| Formula | Space group | Case | Method | Remark | Result | experiment |
|---|---|---|---|---|---|---|
| Pb₃ZnSSe₃ | Cm, No. 8 | on the lattice of Pb3CdSSe3 | HSE06 hybrid DFT | - | calculated minimum direct energy gap 1.231 eV; VRH shear modulus G 15.36 GPa; Young's modulus (Voigt–Reuss–Hill average) 35.35 GPa; ν_VRH 0.151; longitudinal wave velocity of the polycrystalline aggregate 2.257 km s⁻¹; transverse elastic wave velocity in the polycrystal 1.447 km s⁻¹ | - |
| In₃Al₂As₃Sb₂ | Imm2, No. 44 | - | r²SCAN+D3(BJ) | - | median optical transition energy 3.903 eV | - |
| Sc₄SiSe₂S | Pmmm, No. 47 | - | HSE06 hybrid DFT | - | density of electronic states g(E) within roughly 0.4 eV on either side of the Fermi level 0.321 states/eV per atom | - |
| SbNiF₆ | R3̄, No. 148 | at 6 GPa | r2SCAN meta-GGA | - | net spin moment 0.1 μ_B/atom | - |
| Zr3Nb3Ir2 | Pmm2 | on the lattice of Ti3Nb3Ir2 | DFT (PBEsol) | - | Θ_D (elastic) 370.0 K | - |
| PbBi₂HfO₆ | R3, No. 146 | - | HSE06 hybrid DFT | - | calculated band gap 3.3 eV | - |
| Cs₂TaBr₆ | Fm3̄m, No. 225 | - | SevenNet-l3i5 (machine-learned potential) | - | wavenumber of the lowest-lying optical phonon at the Brillouin zone centre (negative if imaginary) 29.38 cm^-1 | - |
| ZrSeTe | P3m1, No. 156 | +1.2% biaxial strain in the (0001) plane | rev-vdW-DF2 | - | calculated band gap 0.0 eV | - |
| V₃NiS₆ | R3̄, No. 148 | - | DFT-LDA | - | density of electronic states g(E) within roughly 0.2 eV on either side of the Fermi level 0.851 states/eV per atom; spin polarization ratio near the Fermi energy 54.18 %; maximum local spin moment 1.030 Bohr magnetons | - |
| ZrNbSi | P6̄2m, No. 189 | - | DFT (PBEsol) | - | formation energy -0.7 eV/atom | - |
| CuInSe₂ (copper indium diselenide) | R3̄m, No. 166 | - | DFT (PBEsol) | - | formation energy -0.3 eV/atom | CuInSe2 (I-42d): formation enthalpy = -200 kJ/mol |
| Sr₂CrTaO₆ | P4/mbm, No. 127 | spins ferromagnetic | r2SCAN meta-GGA | - | formation energy -3.1 eV/atom | - |
| Ti₅Te₄ | I4/m, No. 87 | at 1 GPa | DFT-LDA | - | V/N 20 Å^3/atom | Ti5Te4 (I4/m) at ambient pressure: volume = 21.65 Å³/atom (diffraction) |
| Cs₄K₂SbP | P6̄m2, No. 187 | +1% uniaxial strain along [0001] | PET-OMAD-S+D3(BJ) (machine-learned potential) | - | strain energy 0.370 meV per atom; σ_uniaxial (tensile > 0) 0.278 GPa | - |
| Cu2Tl2SiGeSe8 | C2 | - | B3PW91 | - | calculated minimum direct energy gap 1.473 eV | - |
| D019 MoCo₃ | - | - | r2SCAN meta-GGA | - | V/N 11 Å^3/atom | volume = 11.69 Å³/atom (diffraction) |
| ordered In₀.₇₅Ga₀.₂₅Lu | P4/mmm, No. 123 | - | DFT-LDA | - | density of electronic states g(E) within roughly 0.2 eV on either side of the Fermi level 0.744 states/eV per atom | - |
| Se (selenium) | Cmme, No. 67 | at 6 GPa | r²SCAN+D3(BJ) | - | calculated band gap 0.0 eV | Se (grey selenium) at ambient pressure: band gap = 1.8 eV (300 K) |
| Zn3GeO | Pm-3m | - | DFT-LDA | - | formation energy -0.2 eV/atom | - |
| stannite Cu2ZnSiTe4 | I-42m | +1.5% uniaxial strain along [110] | r2SCAN meta-GGA | - | V/N 27 Å^3/atom | - |
| Rb₂Ag₂TiSe₄ | C222, No. 21 | - | HSE06 hybrid DFT | - | calculated minimum direct energy gap 2.597 eV; median optical transition energy 6.049 eV | - |
| Ca3Cu2Zn2P4 | P-3m1 | - | DFT (PBEsol) | - | calculated band gap 0.0 eV | - |
| Sn₂CdS₃ | Cmmm, No. 65 | Amm2 order | r2SCAN meta-GGA | - | density of electronic states g(E) within roughly 0.4 eV on either side of the Fermi level 0.115 states/eV per atom; ΔE vs. I4/mmm order 17.98 meV per atom | - |
| Sn₂Te | P6₃/mmc, No. 194 | - | DFT (PBEsol) | doubtful | density of electronic states g(E) within roughly 0.2 eV on either side of the Fermi level 0.550 states/eV per atom | - |
| Rb₂NiPbO₄ | P2/m, No. 10 | - | r2SCAN meta-GGA | - | formation energy -1.2 eV/atom | - |
| C8H10 | Pbca | -4.5% biaxial strain in the (100) plane | HSEsol | - | calculated minimum direct energy gap 6.970 eV | - |
| AlB2-type TaB2 | P6/mmm | -1.5% uniaxial strain along [0001] | PET-OMat-S (machine-learned potential) | - | V/N 9 Å^3/atom | unstrained TaB2 (P6/mmm): volume = 8.93 Å³/atom (diffraction) |
| C₆H₂Cl₂O₄ | P2₁/c, No. 14 | at 6 GPa | PBEsol+D3(BJ) | - | calculated band gap 0.4 eV | - |
| MgSn₂P₂ | Cmc2₁, No. 36 | - | PET-MAD-S 1.6 (machine-learned potential) | without LO-TO splitting | ω_max(Γ) 358 cm^-1 | - |
| RbAg2TlSe2 | P-3m1 | P-3m1 order with 62% unlike pairs | r2SCAN meta-GGA | - | V/N 28 Å^3/atom | - |
| Fe₂Ni₃Cu | P4/mmm, No. 123 | -0.75% biaxial strain in the (110) plane | EAM (force field) | - | V/N 11 Å^3/atom | - |
| BaNbS3 | Pm-3m | +1.5% biaxial strain in the (001) plane, other dimensions held | PET-MAD-S 1.6 (machine-learned potential) | - | strain energy 5.830 meV per atom; mean in-plane stress (negative in compression) 2.570 GPa | - |